1. PdBi (P6₃/mmc): DFT-PBEsol lattice parameter along the a axis 4.246 Å, lattice parameter c 5.656 Å, density ρ 11.86 g/cm^3, mean nearest-neighbour distance 2.829 Å, minimum interatomic distance 2.828 Å [expt.: a = 4.23, c = 5.69 Å (sobolevskite), density = 11.88 g/cm³ (sobolevskite, X-ray density)]
2. CdSnMg₂Se₄ (P4/mmm), indium at the cadmium position (InCd), on 1 of 4 sublattice sites: DFT-PBEsol lattice parameter along the a axis 4.009 Å, lattice parameter c 11.30 Å, average distance from the impurity site to the 6 nearest atoms 2.830 Å, change in average atomic volume 0.541 %
3. Ru2Pt (R32): DFT-r2SCAN lattice parameter along the a axis 4.737 Å, lattice parameter c 13.08 Å
4. ordered TiGe₀.₂₅Si₁.₇₅ (C2), zirconium at the titanium position (ZrTi) (site 2 of 3), on 1 of 8 sublattice sites: DFT-PBE lattice parameter along the a axis 8.664 Å, b 8.377 Å, lattice parameter c 4.873 Å, average distance from the impurity site to the 14 nearest atoms 2.909 Å, change in average atomic volume 2.247 %
5. In2PN (P3m1), Ga substituting for In (next to 3 N and 1 P), 1 in 18: DFT-PBE lattice parameter along the a axis 3.857 Å, lattice parameter c 6.429 Å, average distance from the impurity site to the 4 nearest atoms 2.206 Å, change in average atomic volume -1.346 %
6. calcium nitride chloride (Ca₂NCl) (R3̄m): DFT-PBEsol lattice parameter along the a axis 3.614 Å, lattice parameter c 19.58 Å [expt.: a = 3.666, c = 19.711 Å]
7. Al₅GaAs₆ (Cm), germanium at the arsenic position (GeAs) (site 1 of 6), on 1 of 18 sublattice sites: DFT-r2SCAN lattice parameter along the a axis 14.91 Å, b 3.997 Å, lattice parameter c 9.581 Å, average distance from the impurity site to the 4 nearest atoms 2.435 Å, change in average atomic volume 0.255 %
8. TiSrLiH₆ (F4̄3m): DFT-PBEsol lattice parameter along the a axis 7.568 Å
9. orthorhombic MgSiN2 (Pna21): DFT-PBE lattice parameter along the a axis 5.313 Å, b 6.501 Å, lattice parameter c 5.031 Å, density ρ 3.074 g/cm^3, mean nearest-neighbour distance 1.837 Å, average nearest-neighbor distance around Mg (CN = 4) 2.108 Å [expt.: a = 5.272, b = 6.473, c = 4.986 Å (300 K, time-of-flight neutron powder diffraction, on the paper's own axes), density = 3140 kg/m³ (ceramic, 300 K)]
10. ordered Si₀.₅Ge₀.₅ (P1): DFT-PBEsol lattice parameter along the a axis 3.932 Å, b 5.554 Å, lattice parameter c 10.39 Å
11. hafnium ditelluride (HfTe₂), 2D sheet: DFT-PBE lattice parameter along the a axis 3.974 Å, mean nearest-neighbour distance 2.897 Å, vertical height h between the lowest and highest atoms 3.539 Å, average nearest-neighbor distance around Te (CN = 3) 2.897 Å
12. ordered Hf₀.₅Zr₀.₅O₂ (P4̄m2), scandium at the hafnium position (ScHf), on 1 of 4 sublattice sites: DFT-PBEsol lattice parameter along the a axis 3.591 Å, lattice parameter c 5.105 Å, average distance from the impurity site to the 4 nearest atoms 2.097 Å, change in average atomic volume 0.248 %
13. ordered Mg₀.₅Zn₀.₅GeO₃ (R3): DFT-PBEsol lattice parameter along the a axis 4.969 Å, lattice parameter c 13.83 Å
14. ordered Ta₀.₆Nb₀.₄C (I4/mmm), boron at the carbon position (BC) (next to 4 Nb and 2 Ta), 10% B substitution: DFT-PBE lattice parameter along the a axis 3.176 Å, lattice parameter c 22.46 Å, average distance from the impurity site to the 6 nearest atoms 2.262 Å, change in average atomic volume 0.738 %
15. InGa3P4 (R3m), Hg substituting for Ga (site 3 of 3), under +3% of biaxial strain in the (0001) plane ({111} on the underlying cubic axes), 1 in 12: DFT-PBEsol lattice parameter along the a axis 4.036 Å, lattice parameter c 38.15 Å, average distance from the impurity site to the 4 nearest atoms 2.524 Å, change in average atomic volume 0.392 %
16. ordered Ge₁.₅Si₁.₅N₄ (Cc), gallium at the germanium position (GaGe) (site 1 of 3), on 1 of 6 sublattice sites: DFT-PBEsol lattice parameter along the a axis 8.093 Å, b 13.92 Å, lattice parameter c 5.746 Å, average distance from the impurity site to the 4 nearest atoms 1.891 Å, change in average atomic volume 0.839 %
17. FeB-type LaSi (Pnma), In substituting for Si, 12.5% In: DFT (LDA) lattice parameter along the a axis 8.349 Å, b 4.004 Å, lattice parameter c 5.992 Å, average distance from the impurity site to the 2 nearest atoms 2.660 Å, change in average atomic volume 3.085 %
18. AlGa₂Sb₃ (P3m1): DFT-r2SCAN lattice parameter along the a axis 4.351 Å, lattice parameter c 10.64 Å, density ρ 5.059 g/cm^3, mean nearest-neighbour distance 2.659 Å, minimum interatomic distance 2.653 Å
19. ordered Hf₀.₅Zr₀.₅W₂ (F4̄3m), titanium at the hafnium position (TiHf), on 1 of 4 sublattice sites: DFT-PBE lattice parameter along the a axis 7.617 Å, average distance from the impurity site to the 16 nearest atoms 3.183 Å, change in average atomic volume -0.664 %
20. La₅Sb₃ (P6₃/mcm): DFT-r2SCAN lattice parameter along the a axis 9.581 Å, lattice parameter c 6.685 Å [expt.: a = 9.42, c = 6.62 Å (D8_8)]
21. PbHf₂Si (Pmn2₁): DFT-PBE lattice parameter along the a axis 3.999 Å, b 7.435 Å, lattice parameter c 5.712 Å, density ρ 11.58 g/cm^3, mean nearest-neighbour distance 2.743 Å, minimum interatomic distance 2.695 Å
22. SnSSe (P3m1), phosphorus at the sulfur position (PS) (site 2 of 3), on 1 of 12 sublattice sites: PBE+D3(BJ) lattice parameter along the a axis 3.779 Å, lattice parameter c 17.38 Å, average distance from the impurity site to the 3 nearest atoms 2.617 Å, change in average atomic volume -1.545 %
23. MgTiTa2O8 (P2): DFT-PBEsol lattice parameter along the a axis 4.650 Å, b 5.636 Å, lattice parameter c 5.003 Å
24. PtRu₁₁ (Pmm2): DFT-PBE lattice parameter along the a axis 2.727 Å, b 12.95 Å, lattice parameter c 4.727 Å